Calculated properties

Q: What does SevenNet-0 (machine-learned potential) give for Ge$_2$Si$_3$C$_3$Sn$_2$ in R3m?
A: The incompressibility is 90 GPa.

Task: estimate the MACE-MPA-0 (machine-learned potential) result for LiGaC in P6$_3$/mmc.
Answer: incompressibility 76 GPa

Q: What does PET-OMAD-S (machine-learned potential) give for TiMo$_3$N$_4$ in C2/m?
A: The incompressibility is 320 GPa.

Task: estimate the PET-OMat-S (machine-learned potential) result for Zn$_5$S$_3$Te$_2$ in I-4m2.
Answer: incompressibility 56 GPa

Measurements on Au (Fm-3m) find a bulk modulus of 169 GPa (polycrystal, hard-drawn).
Task: estimate the PET-OMat-S (machine-learned potential) result for face-centered cubic gold.
Answer: incompressibility 131 GPa

Measurements on Mo (Im-3m) find a bulk modulus of 262 GPa (bcc, single crystal, 300 K, adiabatic).
Task: estimate the PBEsol result for bcc molybdenum.
Answer: incompressibility 281 GPa

In the lab, Ag (Fm-3m) shows a bulk modulus of 104 GPa (fcc, 293 K, adiabatic).
Q: What does r2SCAN give for fcc elemental silver?
A: The incompressibility is 105 GPa.

Q: What does BLYP give for NaAs in P2$_1$2$_1$2$_1$?
A: The incompressibility is 20 GPa.

Task: estimate the PET-OMat-S (machine-learned potential) result for Ba2InPO6 in P4/mmm.
Answer: incompressibility 106 GPa

Task: estimate the PBE result for Zn2SeTe in Pmmm.
Answer: incompressibility 70 GPa

Task: estimate the LDA result for WMoTe4 in P-6m2.
Answer: incompressibility 45 GPa

Measurements on PbTe (Fm-3m) find a bulk modulus of 39.8 GPa.
Task: estimate the LDA result for rock-salt lead(II) telluride in Fm-3m.
Answer: incompressibility 49 GPa

Task: estimate the PBE result for PbTiO2Se in P4/mmm.
Answer: incompressibility 104 GPa

Task: estimate the GFN1-xTB (tight binding) result for Al$_4$NP$_2$As in R3m.
Answer: incompressibility 71 GPa

Q: What does PBEsol give for Pb$_2$TiRuO$_6$ in P4/mmm?
A: The incompressibility is 198 GPa.

Measurements on VO2 (monoclinic M1, P21/c) find a bulk modulus of 213 GPa (300 K, high-pressure powder XRD).
Q: What does r2SCAN give for rutile vanadium dioxide in P4$_2$/mnm?
A: The incompressibility is 245 GPa.